With PET-MAD-S 1.6 (machine-learned potential), we obtain for the (110) surface of PdAu8 [I4/mmm] (12.2 Å film) a surface energy γ of 1.1 J m-2. With r²SCAN, we obtain for orthorhombic Ba2SiO4 [Pnma] an average volume per atom of 16 Å³/atom. In experiments on it, the volume is 15.84 Å³/atom (diffraction). With WC, we obtain for the (101) surface of KGaPo2 [I4/mcm] (5.5 Å film) a VBM depth below vacuum of 4.1 eV. With HSE06, we obtain for rhombohedral BiSrBaAt [R3m] a calculated band-gap energy of 1.4 eV. With MACE-MPA-0 (machine-learned potential), we obtain for monoclinic Ga<sub>4</sub>Pt<sub>4</sub>MgCaBa<sub>2</sub> [C2/m] a VRH shear modulus G of 24.28 GPa, an E<sub>Hill</sub> of 64.43 GPa, a frequency of the highest optical mode at Γ in the computed cell of 232.5 cm⁻¹, an E<sub>mix</sub> (ref. BaCaPt<sub>2</sub>Ga<sub>2</sub> and BaMgPt<sub>2</sub>Ga<sub>2</sub>, both P-3m1) of 14.28 meV per atom, a Poisson's ratio ν<sub>H</sub> in the Hill approximation of 0.327 and a v<sub>L</sub> (polycrystal) of 3.338 km/s. Calculations on a neutral missing tantalum atom (next to 8 Ta) in tetragonal WTa<sub>3</sub> [P4/mmm] (32-atom supercell) with r²SCAN+SOC yield a N(E) within ~0.4 eV of E<sub>F</sub> of 1.014 states/eV per atom. With HSE06@PBE, we obtain for the WZ aluminum arsenide (11-20) surface (d<sub>slab</sub> = 10.0 Å) a calculated band-gap energy of 2.3 eV. As measured, bulk AlAs (cubic, F-43m) has a band gap of 2.16 eV (indirect). Calculations on rhombohedral Sn<sub>2</sub>Pd<sub>4</sub>MgSr [R-3m] with HSE06 yield a calculated band-gap energy of 0.0 eV. With r²SCAN, we obtain for Ba6IrPt [R-3] an average volume per atom of 49 Å³/atom. With r²SCAN, we obtain for a chromium dopant on a silicon site in orthorhombic beryllium silicon nitride (on 1 of 8 sublattice sites) a calculated widest band gap in the vicinity of the Fermi level of 2.070 eV and a calculated highest occupied to lowest unoccupied eigenvalue gap of 2.070 eV. Calculations on the tetragonal Ru<sub>5</sub>V<sub>4</sub>Sc (110) surface [P4/mmm] (d<sub>slab</sub> = 4.2 Å) with r²SCAN yield a surface energy γ of 2.3 J m-2. Calculations on a palladium dopant on a nickel site (site 3 of 3) in monoclinic Ni<sub>4</sub>CoO<sub>8</sub> [C2/m] (on 1 of 8 sublattice sites) with GGA-PBEsol (remark: doubtful: the cell isn't fully relaxed) yield a substitution energy of 1.5 eV. Calculations on a selenium dopant on a boron site (site 4 of 4) in triclinic CrW<sub>3</sub>B<sub>4</sub> [P1] (on 1 of 16 sublattice sites) with LDA yield a N(E) within ~0.4 eV of E<sub>F</sub> of 0.457 states/eV per atom. With r²SCAN+D3(BJ), we obtain for a neutral Se-on-S antisite (site 3 of 7) in HfZr3S7Se [P3m1] (36-atom cell) a mean outward NN displacement Δr around the defect of 0.043 Å and a largest displacement of a host atom of 0.049 Å. Calculations on tetragonal BiTi<sub>2</sub>Hf<sub>2</sub>Sb [I4mm] with HSE06 (remark: doubtful: it includes the strain energy of another functional's geometry) yield an enthalpy of formation of -0.4 eV per atom. Calculations on monoclinic Co<sub>4</sub>Fe<sub>4</sub>SiGe<sub>3</sub> [Pm] with vdW-DF-cx yield a N(E) within ~0.4 eV of E<sub>F</sub> of 1.030 states/eV per atom, a spin polarization around the Fermi energy of -46.86 % and a highest spin moment of any atom of 2.300 μ_B. Calculations on the tetragonal ordered Ba<sub>0.25</sub>Ca<sub>0.75</sub>Se (110) surface [P4/mmm] (d<sub>slab</sub> = 6.1 Å) with HSE06 yield a VBM depth below vacuum of 4.9 eV. Calculations on a sodium dopant on a calcium site (site 1 of 2) in monoclinic Al<sub>3</sub>Ca<sub>2</sub>Si<sub>4</sub> [P2<sub>1</sub>] (on 1 of 8 sublattice sites) with r²SCAN yield a substitution energy of 1.1 eV. Calculations on the monoclinic PdY<sub>2</sub>Ge (100) surface [P2<sub>1</sub>/m] (d<sub>slab</sub> = 10.8 Å) with r²SCAN yield a surface energy γ of 1.0 J m-2. Calculations on orthorhombic AgMgCsS<sub>2</sub> [Cmme] with DD-RSH-CAM yield an absorption edge at α = 10 μm⁻¹ of 5.187 eV, a spectral reflectance at 589 nm of 11.27 %, an index of refraction at 589 nm of 2.011, an imaginary part of the refractive index at 589 nm of 0.000, an index of refraction at 193 nm of 2.533 and an imaginary part of the refractive index at 193 nm of 1.038. With GGA-PBEsol, we obtain for an arsenic dopant on a sulfur site (site 1 of 2) in orthorhombic strontium thiogallate [Cccm] (on 1 of 32 sublattice sites) a net μ<sub>spin</sub> per cell of 1 μ_B and a highest spin moment of any atom of 0.375 μ_B. Calculations on Al substituting for Se in beta-InSe [P63/mmc] (1 in 16) with LDA (remark: doubtful: the moment doesn't fit the electron count, so bands are partly filled on this k-mesh) yield a net μ<sub>spin</sub> per cell of 0.560 μ_B and a highest spin moment of any atom of 0.192 μ_B. Calculations on the trigonal SnTi<sub>2</sub>O<sub>6</sub> (10-11) surface [P-31m] (d<sub>slab</sub> = 12.4 Å) with HSE06 yield a VBM depth below vacuum of 8.4 eV. With r²SCAN+rVV10, we obtain for the (10-10) surface of YbZnPb [P63mc] (16.3 Å film) a N(E) within ~0.2 eV of E<sub>F</sub> of 2.302 states/eV per atom. Calculations on the tetragonal RuTaZr (110) surface [I4mm] (d<sub>slab</sub> = 11.3 Å) with LDA yield a N(E) within ~0.2 eV of E<sub>F</sub> of 0.846 states/eV per atom. Calculations on CsCl-type ruthenium monosilicide [Pm-3m] with GGA-PBEsol yield a N(E) within ~0.4 eV of E<sub>F</sub> of 0.153 states/eV per atom. Calculations on a tin dopant on a gallium site in tetragonal GaZn<sub>2</sub>LiSe<sub>4</sub> [I-42m] (on 1 of 4 sublattice sites) with r²SCAN+D3(BJ) yield a substitution energy of 1.8 eV. Calculations on the tetragonal MnSr<sub>2</sub>O<sub>3</sub>Cl (100) surface [P4/nmm] (d<sub>slab</sub> = 9.6 Å) with HSE06 (remark: doubtful) yield an E<sub>vac</sub> − E<sub>CBM</sub> of 3.2 eV. Calculations on Ni substituting for Pb in rock-salt PbSe [Fm-3m] (1 in 16) with r²SCAN yield a net μ<sub>spin</sub> per cell of 2 μ_B and a highest spin moment of any atom of 1.407 μ_B. Calculations on orthorhombic ordered InSe<sub>0.5</sub>S<sub>0.5</sub> [Pmn2<sub>1</sub>] with HSE06 yield an average volume per atom of 27 Å³/atom. Calculations on the tetragonal Ag<sub>2</sub>SiAs<sub>2</sub> (110) surface [I-42d] (d<sub>slab</sub> = 7.2 Å) with HSE06 yield an average distance from each atom to its closest neighbor of 2.440 Å, a film thickness t from the outermost nuclear positions of 6.469 Å and a closest atom–atom distance of 2.279 Å. Calculations on Y2Ir3Rh [R-3m] with HSE06 yield an enthalpy of formation of -0.9 eV per atom.